Simulation summary

crystal; symmetry; case; experiment; functional; remark; result
Mg4Zr4Cu3AgIn4; P-43m, no. 215; -; -; r2SCAN; doubtful; DOS near E_F (about ±0.4 eV) 0.476 states/eV per atom
La6NO5; C2/m, no. 12; neutral O monovacancy (site 2 of 3), calculated in a cell of 36 atoms; -; PBEsol; -; DOS near E_F (about ±0.4 eV) 0.503 states/eV per atom
PtCuAl3; P3m1; (11-20) surface, 6.3 Å film; -; PBEsol; -; surface formation energy 1.39 J m-2
CdZn3Se3Te(11-20); P3m1, no. 156; 6.2-Å-thick slab; -; HSE06; -; calculated E_g 2.76 eV
Cd5SSe3Te(11-20); R3m, no. 160; 8.6-Å-thick slab; -; Stillinger-Weber (force field); -; surface formation energy 0.73 J m-2
Pt2PdAl; P4/mbm, no. 127; Ga-for-Al substitution, 1 of 8 replaced; -; SevenNet-0 (machine-learned potential); doubtful: it relaxed to a cell whose proportions differ from the given one's by over 8%; ΔE_sub 0.85 eV
Ta6Nb2CN3; P2/m, no. 10; Sb-for-Nb substitution, 1 of 4 replaced; -; r2SCAN+SOC; doubtful: it includes the strain energy of another functional's geometry; ΔE_sub 4.12 eV
SnGe2SiSeS7; P1, no. 1; -; -; PET-OMat-S (machine-learned potential); -; "S-wave velocity of the polycrystalline material 1.908 km/s; Debye temperature from elastic constants 209.9 K"
AgAlTe2; I-42d, no. 122; In-for-Ag substitution, 1 of 8 replaced; undoped AgAlTe2 (chalcopyrite, I-42d): band gap = 2.27 eV (direct); HSE06; -; "calculated largest eigenvalue gap in the neighborhood of the Fermi level 0.632 eV; calculated occupied-unoccupied gap 0.335 eV"
La4YGa5(101); P4/mmm, no. 123; 10.8-Å-thick slab; -; PBEsol; -; electron work function 3.26 eV
Ti2AlN; P63/mmc, no. 194; Pb-for-Ti substitution, Pb doping level: 25%; -; r2SCAN; -; "a 3.081 Å; length of lattice vector c 15.30 Å; ⟨d⟩ from the doped site to its 3 NNs 3.081 Å; change in average atomic volume 20.37 %"
TiZnGa; P63/mmc; (11-20) surface, 4.2 Å film; -; PBEsol; -; DOS near E_F (about ±0.2 eV) 1.190 states/eV per atom
Fe2NiGa; I4/mmm, no. 139; -; Fe2NiGa (inverse Heusler, Hg2CuTi type, F-43m): saturation moment per atom = 1.222 μB (SQUID magnetometry); LDA+SOC; -; magnetic moment per atom 1.07 μ_B/atom
InAl4P2Sb3; Cm, no. 8; -; -; r2SCAN; -; ΔE_f -0.37 eV atom⁻¹
SrPtZn; P-62m; (10-10) surface, 12.5 Å film; -; r2SCAN+SOC; -; calculated E_g 0.00 eV
W3MoS5Te3; P1; P substituting for S (site 4 of 5), 1 in 10; -; LAK; -; "calculated largest eigenvalue gap in the neighborhood of the Fermi level 0.810 eV; calculated occupied-unoccupied gap 0.000 eV"
Cs2PbCl2At2; I4/mmm, no. 139; -; -; PBEsol; -; electron band mass 0.31 mₑ
Mg5HfAu6; C2/m; (100) surface, 7.0 Å film; -; PBEsol; -; electron work function 4.10 eV
BaCa4Zn; P4/mmm; -; -; r2SCAN+SOC; doubtful: it includes the strain energy of another functional's geometry; ΔE_f -0.04 eV atom⁻¹
HfIr2Ga; Fmmm, no. 69; -; -; r2SCAN; -; "ρ 16.86 g/cm3; average nearest-neighbor distance ⟨d_NN⟩ 2.746 Å; mean interatomic distance between hafnium and its 12 nearest neighbouring atoms 2.818 Å"
SnGeSi4; P-3m1, no. 164; neutral Si monovacancy (site 3 of 4), calculated in a cell of 36 atoms; -; vdW-DF3-opt1; -; DOS near E_F (about ±0.4 eV) 0.195 states/eV per atom
Sc3Se2S(100); Immm, no. 71; 5.6-Å-thick slab; -; r2SCAN; -; "average nearest-neighbor distance ⟨d_NN⟩ 2.575 Å; film thickness measured between the outermost atomic centers 4.039 Å; smallest interatomic separation 2.425 Å"
ordered HgS0.5Se0.5(110); I-42d, no. 122; 12.7-Å-thick slab; -; LDA; -; electron affinity 5.14 eV
Cu5S4; I-42m, no. 121; neutral Cu monovacancy (site 2 of 3), calculated in a cell of 36 atoms; -; optPBE-vdW; -; DOS near E_F (about ±0.4 eV) 0.682 states/eV per atom